Simulation summary

## K2NiF4-type barium orthostannate, uniaxial [001] strain of +0.8%
PET-OMat-S (machine-learned potential) results
Tr(κ<sub>L</sub>)/3 at 300 K: 3.778 W/m-K
300 K lattice thermal conductivity (LTC) transverse to the c axis: 4.453 W/m-K
κ<sub>L</sub> along the c axis at 300 K: 2.426 W/m-K
Tr(κ<sub>L</sub>)/3 at 300 K with zero isotopic mass variance: 3.791 W/m-K

## half-Heusler lithium zinc phosphide, pressure: 8 GPa
PET-OMat-S (machine-learned potential) results
Tr(κ<sub>L</sub>)/3 at 300 K: 19.59 W/m-K
Tr(κ<sub>L</sub>)/3 at 300 K with zero isotopic mass variance: 20.51 W/m-K

## trigonal AlIn<sub>2</sub>N<sub>3</sub> (space group P-3m1, #164), under +1.5% shear between [0001] and [11-20]
PET-OMAD-S+D3(BJ) (machine-learned potential) results
Tr(κ<sub>L</sub>)/3 at 300 K: 9.430 W/m-K
300 K lattice thermal conductivity (LTC) transverse to the c axis: 9.528 W/m-K
κ<sub>L</sub> along the c axis at 300 K: 9.233 W/m-K
Tr(κ<sub>L</sub>)/3 at 300 K with zero isotopic mass variance: 9.438 W/m-K

## delafossite copper aluminum oxide (space group R-3m, #166), uniaxial [11-20] strain of +1.5%
PET-OMAD-S (machine-learned potential) results
Tr(κ<sub>L</sub>)/3 at 300 K: 42.37 W/m-K
300 K lattice thermal conductivity (LTC) transverse to the c axis: 38.88 W/m-K
κ<sub>L</sub> along the c axis at 300 K: 49.37 W/m-K
Tr(κ<sub>L</sub>)/3 at 300 K with zero isotopic mass variance: 42.87 W/m-K
measured: unstrained CuAlO2 (delafossite, R-3m): thermal conductivity = 3.5 W/(m K) (298 K), thermal conductivity = 3.5 W/(m K) (298 K, bulk material)

## γ-magnesium orthogermanate, biaxially strained by +2.25% in the (001) plane
PET-MAD-S 1.6 (machine-learned potential) results
Tr(κ<sub>L</sub>)/3 at 300 K: 23.28 W/m-K
300 K lattice thermal conductivity (LTC) transverse to the c axis: 22.72 W/m-K
κ<sub>L</sub> along the c axis at 300 K: 24.41 W/m-K
Tr(κ<sub>L</sub>)/3 at 300 K with zero isotopic mass variance: 24.07 W/m-K

## tetragonal BInN<sub>2</sub> (space group P-4m2, #115)
PET-OMat-S (machine-learned potential) results
remark: doubtful
Tr(κ<sub>L</sub>)/3 at 300 K: 22.68 W/m-K
300 K lattice thermal conductivity (LTC) transverse to the c axis: 23.96 W/m-K
κ<sub>L</sub> along the c axis at 300 K: 20.14 W/m-K
Tr(κ<sub>L</sub>)/3 at 300 K with zero isotopic mass variance: 22.81 W/m-K

## beta-cristobalite silica (space group I-42d, #122)
PBEsol results
remark: doubtful
Tr(κ<sub>L</sub>)/3 at 300 K: 10.45 W/m-K
300 K lattice thermal conductivity (LTC) transverse to the c axis: 10.84 W/m-K
κ<sub>L</sub> along the c axis at 300 K: 9.671 W/m-K
Tr(κ<sub>L</sub>)/3 at 300 K with zero isotopic mass variance: 10.46 W/m-K
measured: SiO2 (amorphous, fused quartz glass): thermal conductivity = 1.4 W/(m K); SiO2 (low quartz, P3121): thermal conductivity = 6.2 W/(m K) (single crystal, in the basal plane, 298 K); SiO2 (α): thermal conductivity = 12 W/(m K) (along c, 300 K)

## zinc-blende ZnS (space group F-43m)
PET-OMat-S (machine-learned potential) results
Tr(κ<sub>L</sub>)/3 at 300 K: 33.24 W/m-K
Tr(κ<sub>L</sub>)/3 at 300 K with zero isotopic mass variance: 37.20 W/m-K
measured: thermal conductivity = 27 W/(m K) (m-ZnS grade)

## wurtzite gallium nitride (space group P6<sub>3</sub>mc, #186), biaxially strained by -1.5% in the (0001) plane
PET-MAD-S 1.6 (machine-learned potential) results
Tr(κ<sub>L</sub>)/3 at 300 K: 237.7 W/m-K
300 K lattice thermal conductivity (LTC) transverse to the c axis: 238.8 W/m-K
κ<sub>L</sub> along the c axis at 300 K: 235.6 W/m-K
Tr(κ<sub>L</sub>)/3 at 300 K with zero isotopic mass variance: 323.6 W/m-K
measured: GaN (P63mc): thermal conductivity = 2 W/(cm K) (single crystal, 1e+18 carriers per cm³, in the basal plane, 298 K, n-type, laser flash); unstrained GaN (P63mc): thermal conductivity = 230 W/(m K) (295 K), thermal conductivity = 200 W/(m K) (along c)

## B1 strontium selenide
PBEsol results
Tr(κ<sub>L</sub>)/3 at 300 K: 14.89 W/m-K
Tr(κ<sub>L</sub>)/3 at 300 K with zero isotopic mass variance: 15.84 W/m-K

## zinc-blende BP (space group F-43m)
PET-MAD-S 1.6 (machine-learned potential) results
Tr(κ<sub>L</sub>)/3 at 300 K: 465.6 W/m-K
Tr(κ<sub>L</sub>)/3 at 300 K with zero isotopic mass variance: 513.8 W/m-K
measured: thermal conductivity = 350 W/(m K) (300 K)

## rhombohedral ordered In<sub>0.5</sub>Al<sub>0.5</sub>N (space group R3m, #160), biaxially strained by -1.6% in the (0001) plane
PET-OMAD-S (machine-learned potential) results
Tr(κ<sub>L</sub>)/3 at 300 K: 86.32 W/m-K
300 K lattice thermal conductivity (LTC) transverse to the c axis: 96.69 W/m-K
κ<sub>L</sub> along the c axis at 300 K: 65.58 W/m-K
Tr(κ<sub>L</sub>)/3 at 300 K with zero isotopic mass variance: 87.14 W/m-K

## willemite-II silicon nitride
PET-OMat-S (machine-learned potential) results
Tr(κ<sub>L</sub>)/3 at 300 K: 176.3 W/m-K
Tr(κ<sub>L</sub>)/3 at 300 K with zero isotopic mass variance: 183.7 W/m-K
measured: Si3N4 (phase not stated): thermal conductivity = 19 W/(m K) (293 K, crystalline)

## cubic SrF2 (space group Fm-3m), -1.2% biaxial strain in the (001) plane
PET-OMat-S (machine-learned potential) results
Tr(κ<sub>L</sub>)/3 at 300 K: 7.585 W/m-K
300 K lattice thermal conductivity (LTC) transverse to the c axis: 7.283 W/m-K
κ<sub>L</sub> along the c axis at 300 K: 8.189 W/m-K
Tr(κ<sub>L</sub>)/3 at 300 K with zero isotopic mass variance: 7.595 W/m-K
measured: unstrained SrF2 (Fm-3m): thermal conductivity = 8.5 W/(m K) (single crystal), thermal conductivity = 10.5 W/(m K) (260 K), thermal conductivity = 8.07 W/(m K) (single crystal, 300 K)

## trigonal As<sub>2</sub>Mg<sub>2</sub>Sr (space group P-3m1, #164)
PET-OMat-S (machine-learned potential) results
Tr(κ<sub>L</sub>)/3 at 300 K: 5.721 W/m-K
300 K lattice thermal conductivity (LTC) transverse to the c axis: 5.903 W/m-K
κ<sub>L</sub> along the c axis at 300 K: 5.358 W/m-K
Tr(κ<sub>L</sub>)/3 at 300 K with zero isotopic mass variance: 5.779 W/m-K

## trigonal AlBP<sub>2</sub> (space group P3m1, #156)
PET-OMAD-S (machine-learned potential) results
Tr(κ<sub>L</sub>)/3 at 300 K: 56.45 W/m-K
300 K lattice thermal conductivity (LTC) transverse to the c axis: 60.08 W/m-K
κ<sub>L</sub> along the c axis at 300 K: 49.21 W/m-K
Tr(κ<sub>L</sub>)/3 at 300 K with zero isotopic mass variance: 57.31 W/m-K

## zinc blende gallium phosphide
PET-MAD-S 1.6 (machine-learned potential) results
Tr(κ<sub>L</sub>)/3 at 300 K: 95.50 W/m-K
Tr(κ<sub>L</sub>)/3 at 300 K with zero isotopic mass variance: 104.8 W/m-K
measured: thermal conductivity = 0.77 W/(cm K) (300 K, n-type)

## K2S (space group Fm-3m), +2% uniaxial strain along [111]
PET-OMat-S (machine-learned potential) results
Tr(κ<sub>L</sub>)/3 at 300 K: 2.704 W/m-K
300 K lattice thermal conductivity (LTC) transverse to the c axis: 2.743 W/m-K
κ<sub>L</sub> along the c axis at 300 K: 2.626 W/m-K
Tr(κ<sub>L</sub>)/3 at 300 K with zero isotopic mass variance: 2.720 W/m-K

## hexagonal diamond Si (space group P63/mmc), at 2 GPa
PBEsol results
remark: doubtful
Tr(κ<sub>L</sub>)/3 at 300 K: 94.40 W/m-K
300 K lattice thermal conductivity (LTC) transverse to the c axis: 100.2 W/m-K
κ<sub>L</sub> along the c axis at 300 K: 82.71 W/m-K
Tr(κ<sub>L</sub>)/3 at 300 K with zero isotopic mass variance: 99.17 W/m-K
measured: Si (Fd-3m) at ambient pressure: thermal conductivity = 150 W/(m K) (bulk); Si (diamond, Fd-3m) at ambient pressure: thermal conductivity = 1.48 W/(cm K) (300 K), thermal conductivity = 1.57 W/(cm K)

## rhombohedral ordered Sc<sub>0.5</sub>Al<sub>0.5</sub>N (space group R-3m, #166), biaxially strained by -1.6% in the (0001) plane
PET-OMAD-S+D3(BJ) (machine-learned potential) results
Tr(κ<sub>L</sub>)/3 at 300 K: 35.53 W/m-K
300 K lattice thermal conductivity (LTC) transverse to the c axis: 37.33 W/m-K
κ<sub>L</sub> along the c axis at 300 K: 31.93 W/m-K
Tr(κ<sub>L</sub>)/3 at 300 K with zero isotopic mass variance: 35.55 W/m-K

## trigonal C<sub>3</sub>Si<sub>2</sub>Ti (space group P3m1, #156), biaxially strained by -0.75% in the (0001) plane
PET-OMat-S (machine-learned potential) results
Tr(κ<sub>L</sub>)/3 at 300 K: 104.3 W/m-K
300 K lattice thermal conductivity (LTC) transverse to the c axis: 131.1 W/m-K
κ<sub>L</sub> along the c axis at 300 K: 50.66 W/m-K
Tr(κ<sub>L</sub>)/3 at 300 K with zero isotopic mass variance: 116.2 W/m-K

## zinc blende gallium arsenide, pressure: 0.5 GPa
PBEsol results
Tr(κ<sub>L</sub>)/3 at 300 K: 38.64 W/m-K
Tr(κ<sub>L</sub>)/3 at 300 K with zero isotopic mass variance: 39.47 W/m-K
measured: GaAs (F-43m) at ambient pressure: thermal conductivity = 46 W/(m K) (typical value)

## ferroselite (iron diselenide)
PET-OMat-S+D3(BJ) (machine-learned potential) results
Tr(κ<sub>L</sub>)/3 at 300 K: 33.18 W/m-K
Tr(κ<sub>L</sub>)/3 at 300 K with zero isotopic mass variance: 39.93 W/m-K
measured: thermal conductivity = 7.96 W/(m K) (polycrystal, 99.7% dense, 300 K, less the electrons' part, laser flash)

## AlBN2 (space group P3m1)
PET-OMAD-S (machine-learned potential) results
Tr(κ<sub>L</sub>)/3 at 300 K: 31.10 W/m-K
300 K lattice thermal conductivity (LTC) transverse to the c axis: 26.19 W/m-K
κ<sub>L</sub> along the c axis at 300 K: 40.91 W/m-K
Tr(κ<sub>L</sub>)/3 at 300 K with zero isotopic mass variance: 31.41 W/m-K